First-principles data

When In4Cu2Ni in #166 is calculated with SevenNet-0 (machine-learned potential), the polycrystalline shear modulus in the Voigt-Reuss-Hill approximation is 16.56 GPa, the Young's modulus E in the Hill approximation is 46.18 GPa, the C11 is 90.91 GPa, the C12 is 65.77 GPa, the C13 is 62.19 GPa and the C33 is 92.77 GPa.
When SnTi2Ba3O9 in #164 is calculated with PBEsol, the polycrystalline shear modulus in the Voigt-Reuss-Hill approximation is 107.7 GPa, the Young's modulus E in the Hill approximation is 266.8 GPa, the C11 is 317.0 GPa, the C12 is 99.67 GPa and the C13 is 94.61 GPa.
We ran r2SCAN on SbInTe2 in #166 and found that its polycrystalline shear modulus in the Voigt-Reuss-Hill approximation is 23.32 GPa, its Young's modulus E in the Hill approximation is 57.48 GPa, its C11 is 70.53 GPa, its C12 is 18.58 GPa, its C13 is 25.70 GPa and its C33 is 45.25 GPa.
When CuAgAl10 in C2/m is calculated with MACE-MPA-0 (machine-learned potential), the polycrystalline shear modulus in the Voigt-Reuss-Hill approximation is 27.64 GPa, the Young's modulus E in the Hill approximation is 74.97 GPa, the highest Gamma-point phonon wavenumber of the calculated cell is 286.6 cm^-1, the E_mix (ref. AgAl5 and CuAl5, both P-3m1) is 4.066 meV atom⁻¹, the polycrystalline Poisson's ratio ν (Hill average) is 0.356 and the longitudinal wave speed cL in a polycrystal is 5.713 km/s.
We ran PET-OMat-S (machine-learned potential) on Ga2Mg6Ca3Sr in #160 and found that its polycrystalline shear modulus in the Voigt-Reuss-Hill approximation is 14.10 GPa, its Young's modulus E in the Hill approximation is 36.31 GPa, its highest Gamma-point phonon wavenumber of the calculated cell is 309.0 cm^-1, its E_mix (ref. Ca2Mg3Ga and Sr2Mg3Ga, both R-3m) is 1.791 meV atom⁻¹, its polycrystalline Poisson's ratio ν (Hill average) is 0.288 and its longitudinal wave speed cL in a polycrystal is 4.310 km/s.
When W2TaHfC4 in #65 is calculated with SevenNet-l3i5 (machine-learned potential), the polycrystalline shear modulus in the Voigt-Reuss-Hill approximation is 96.60 GPa, the Young's modulus E in the Hill approximation is 262.3 GPa, the polycrystalline Poisson's ratio ν (Hill average) is 0.358, the longitudinal wave speed cL in a polycrystal is 5.516 km/s, the transverse wave speed cT in a polycrystalline solid is 2.595 km/s and the ΘD (elastic) is 388.5 K.
We ran PBEsol on PdPtBr6 in R-3 and found that its polycrystalline shear modulus in the Voigt-Reuss-Hill approximation is 10.87 GPa, its Young's modulus E in the Hill approximation is 29.83 GPa, its C11 is 50.22 GPa, its C12 is 24.07 GPa, its C13 is 34.09 GPa and its C33 is 77.82 GPa.
When cubic K2SiH6 in #225 is calculated with r2SCAN, the polycrystalline shear modulus in the Voigt-Reuss-Hill approximation is 12.94 GPa, the Young's modulus E in the Hill approximation is 32.24 GPa, the C11 is 36.83 GPa, the C12 is 13.34 GPa and the C44 is 13.80 GPa.
We ran PET-OMAD-S (machine-learned potential) on Hf2Zr4Ga3N3 in P1 and found that its polycrystalline shear modulus in the Voigt-Reuss-Hill approximation is 81.24 GPa, its Young's modulus E in the Hill approximation is 204.5 GPa, its highest Gamma-point phonon wavenumber of the calculated cell is 538.6 cm^-1, its E_mix (ref. Hf2GaN and Zr2GaN, both R3m) is -2.968 meV atom⁻¹, its polycrystalline Poisson's ratio ν (Hill average) is 0.259 and its longitudinal wave speed cL in a polycrystal is 5.373 km/s.
We ran SevenNet-l3i5+D3(BJ) (machine-learned potential) on Sr2NaO6I in #148 (remark: doubtful: the cell is unstable against strain in DFT) and found that its polycrystalline shear modulus in the Voigt-Reuss-Hill approximation is 26.09 GPa, its Young's modulus E in the Hill approximation is 70.48 GPa, its C11 is 123.7 GPa, its C12 is 64.49 GPa, its C13 is 47.46 GPa and its C33 is 142.9 GPa.
We ran PET-OMat-S (machine-learned potential) on GaAlBaSe4 in #40 and found that its polycrystalline shear modulus in the Voigt-Reuss-Hill approximation is 14.07 GPa, its Young's modulus E in the Hill approximation is 35.70 GPa, its highest Gamma-point phonon wavenumber of the calculated cell is 376.2 cm^-1, its E_mix (ref. BaGa2Se4 and BaAl2Se4, both Cccm) is 1.206 meV atom⁻¹, its polycrystalline Poisson's ratio ν (Hill average) is 0.269 and its longitudinal wave speed cL in a polycrystal is 3.213 km/s.
We ran PBEsol on low cristobalite (SiO2) and found that its polycrystalline shear modulus in the Voigt-Reuss-Hill approximation is 39.80 GPa, its Young's modulus E in the Hill approximation is 61.47 GPa, its C11 is 52.54 GPa, its C12 is 3.05 GPa and its C13 is -7.02 GPa. In the lab, SiO2 (P41212) shows a shear modulus of 39.1 GPa (low cristobalite), a Young's modulus of 65 GPa (low cristobalite, 296 K), a C11 of 59.4 GPa (single crystal, Brillouin scattering), a C12 of 3.8 GPa (single crystal, Brillouin scattering) and a C13 of -4.4 GPa (single crystal, Brillouin scattering).
We ran PET-OMat-S (machine-learned potential) on Au4SnSb in P4/mmm and found that its polycrystalline shear modulus in the Voigt-Reuss-Hill approximation is 12.88 GPa, its Young's modulus E in the Hill approximation is 36.91 GPa, its C11 is 95.88 GPa, its C12 is 78.41 GPa, its C13 is 85.44 GPa and its C33 is 182.6 GPa.
We ran PET-OMAD-S (machine-learned potential) on GaInCu2O4 in #10 and found that its polycrystalline shear modulus in the Voigt-Reuss-Hill approximation is 49.78 GPa, its Young's modulus E in the Hill approximation is 134.1 GPa, its polycrystalline Poisson's ratio ν (Hill average) is 0.347, its longitudinal wave speed cL in a polycrystal is 5.772 km/s, its transverse wave speed cT in a polycrystalline solid is 2.796 km/s and its ΘD (elastic) is 405.9 K.
We ran rVV10 on ZnBeI3Br in #1 and found that its polycrystalline shear modulus in the Voigt-Reuss-Hill approximation is 5.24 GPa, its Young's modulus E in the Hill approximation is 13.66 GPa, its highest Gamma-point phonon wavenumber of the calculated cell is 433.9 cm^-1, its E_mix (ref. BeZnI4 and BeZnBr4, both I222) is 4.142 meV atom⁻¹ and its polycrystalline Poisson's ratio ν (Hill average) is 0.304.
We ran r2SCAN on SnCoCl4F2 in #2 and found that its polycrystalline shear modulus in the Voigt-Reuss-Hill approximation is 21.34 GPa, its Young's modulus E in the Hill approximation is 52.19 GPa, its highest Gamma-point phonon wavenumber of the calculated cell is 477.6 cm^-1, its maximum local spin moment is 2.610 Bohr magnetons, its E_mix (ref. CoSnF6 and CoSnCl6, both R-3) is 32.41 meV atom⁻¹ and its polycrystalline Poisson's ratio ν (Hill average) is 0.223.
We ran PET-OMat-S+D3(BJ) (machine-learned potential) on ordered CaSe0.8Te0.2 in #71 and found that its polycrystalline shear modulus in the Voigt-Reuss-Hill approximation is 32.67 GPa, its Young's modulus E in the Hill approximation is 80.27 GPa, its polycrystalline Poisson's ratio ν (Hill average) is 0.228, its longitudinal wave speed cL in a polycrystal is 4.801 km/s, its transverse wave speed cT in a polycrystalline solid is 2.848 km/s and its ΘD (elastic) is 314.8 K.
We ran PET-OMat-S (machine-learned potential) on Ni5Pd in #187 and found that its polycrystalline shear modulus in the Voigt-Reuss-Hill approximation is 66.40 GPa, its Young's modulus E in the Hill approximation is 178.6 GPa, its C11 is 301.3 GPa, its C12 is 153.0 GPa, its C13 is 125.2 GPa and its C33 is 321.0 GPa.
When CuPtCo in #44 is calculated with EAM (force field), the polycrystalline shear modulus in the Voigt-Reuss-Hill approximation is 51.66 GPa, the Young's modulus E in the Hill approximation is 141.9 GPa, the polycrystalline Poisson's ratio ν (Hill average) is 0.373, the longitudinal wave speed cL in a polycrystal is 4.199 km/s, the transverse wave speed cT in a polycrystalline solid is 1.889 km/s and the ΘD (elastic) is 276.0 K.
When Rb2HCl in #123 is calculated with LDA, the polycrystalline shear modulus in the Voigt-Reuss-Hill approximation is 9.66 GPa, the Young's modulus E in the Hill approximation is 24.76 GPa, the highest Gamma-point phonon wavenumber of the calculated cell is 441.1 cm^-1, the E_mix (ref. RbCl and RbH, both Fm-3m) is 29.88 meV atom⁻¹, the polycrystalline Poisson's ratio ν (Hill average) is 0.281 and the longitudinal wave speed cL in a polycrystal is 3.333 km/s.
We ran PET-OMat-S (machine-learned potential) on HgZr2Mg2 in #139 and found that its polycrystalline shear modulus in the Voigt-Reuss-Hill approximation is 25.69 GPa, its Young's modulus E in the Hill approximation is 68.40 GPa, its C11 is 79.50 GPa, its C12 is 53.81 GPa, its C13 is 64.53 GPa and its C33 is 92.92 GPa.
We ran PBEsol on Hg4S2SeTe in I-42m and found that its polycrystalline shear modulus in the Voigt-Reuss-Hill approximation is 13.47 GPa, its Young's modulus E in the Hill approximation is 37.22 GPa, its C11 is 62.85 GPa, its C12 is 47.27 GPa, its C13 is 46.96 GPa and its C33 is 63.24 GPa.
We ran PET-OMAD-S (machine-learned potential) on TaAs2 in #129 and found that its polycrystalline shear modulus in the Voigt-Reuss-Hill approximation is 43.82 GPa, its Young's modulus E in the Hill approximation is 119.5 GPa, its C11 is 158.1 GPa, its C12 is 139.6 GPa, its C13 is 116.9 GPa and its C33 is 262.4 GPa.
When Sn2Zn2PAs3 in #5 is calculated with MACE-MPA-0 (machine-learned potential), the polycrystalline shear modulus in the Voigt-Reuss-Hill approximation is 26.70 GPa, the Young's modulus E in the Hill approximation is 70.18 GPa, the highest Gamma-point phonon wavenumber of the calculated cell is 304.2 cm^-1, the polycrystalline Poisson's ratio ν (Hill average) is 0.314, the longitudinal wave speed cL in a polycrystal is 4.398 km/s and the transverse wave speed cT in a polycrystalline solid is 2.289 km/s.
We ran PET-OMAD-S (machine-learned potential) on NbSi4C5 in I-4 and found that its polycrystalline shear modulus in the Voigt-Reuss-Hill approximation is 94.89 GPa, its Young's modulus E in the Hill approximation is 245.8 GPa, its C11 is 301.8 GPa, its C12 is 146.9 GPa, its C13 is 150.8 GPa and its C33 is 296.6 GPa.
We ran PET-MAD-S 1.6 (machine-learned potential) on Ag2MgSiSe4 in #121 and found that its polycrystalline shear modulus in the Voigt-Reuss-Hill approximation is 16.62 GPa, its Young's modulus E in the Hill approximation is 45.03 GPa, its C11 is 64.37 GPa, its C12 is 44.58 GPa, its C13 is 43.79 GPa and its C33 is 71.29 GPa.
We ran MACE-MPA-0 (machine-learned potential) on NbIn3Te2 in #139 (remark: doubtful: it relaxed to a cell whose proportions differ from the given one's by over 8%) and found that its polycrystalline shear modulus in the Voigt-Reuss-Hill approximation is 14.80 GPa, its Young's modulus E in the Hill approximation is 39.41 GPa, its C11 is 82.75 GPa, its C12 is 68.10 GPa, its C13 is 17.62 GPa and its C33 is 37.72 GPa.
We ran PET-OMat-S (machine-learned potential) on SnGe13 in #119 and found that its polycrystalline shear modulus in the Voigt-Reuss-Hill approximation is 37.94 GPa, its Young's modulus E in the Hill approximation is 91.97 GPa, its C11 is 109.0 GPa, its C12 is 14.97 GPa, its C13 is 35.45 GPa and its C33 is 89.37 GPa.
When ordered Sn0.2Si0.8C in #119 is calculated with PET-MAD-S 1.6+D3(BJ) (machine-learned potential), the polycrystalline shear modulus in the Voigt-Reuss-Hill approximation is 152.2 GPa, the Young's modulus E in the Hill approximation is 363.1 GPa, the C11 is 445.4 GPa, the C12 is 22.30 GPa, the C13 is 125.3 GPa and the C33 is 335.5 GPa.
When Al3GaP3Sb in #38 is calculated with PBEsol, the polycrystalline shear modulus in the Voigt-Reuss-Hill approximation is 40.80 GPa, the Young's modulus E in the Hill approximation is 103.3 GPa, the highest Gamma-point phonon wavenumber of the calculated cell is 427.8 cm^-1, the polycrystalline Poisson's ratio ν (Hill average) is 0.266, the empirical Vickers hardness estimate is 6.160 GPa and the longitudinal wave speed cL in a polycrystal is 6.145 km/s.
We ran LDA on ordered ScSe0.75S0.25 in #221 and found that its polycrystalline shear modulus in the Voigt-Reuss-Hill approximation is 52.73 GPa, its Young's modulus E in the Hill approximation is 135.2 GPa, its C11 is 248.3 GPa, its C12 is 30.92 GPa, its C44 is 30.99 GPa and its polycrystalline Poisson's ratio ν (Hill average) is 0.282.
We ran PET-MAD-S 1.6 (machine-learned potential) on AlInScZr in #139 and found that its polycrystalline shear modulus in the Voigt-Reuss-Hill approximation is 46.05 GPa, its Young's modulus E in the Hill approximation is 116.0 GPa, its highest Gamma-point phonon wavenumber of the calculated cell is 307.4 cm^-1, its E_mix (ref. Zr2InAl and Sc2InAl, both P4/mmm) is 22.80 meV atom⁻¹, its polycrystalline Poisson's ratio ν (Hill average) is 0.259 and its longitudinal wave speed cL in a polycrystal is 5.024 km/s.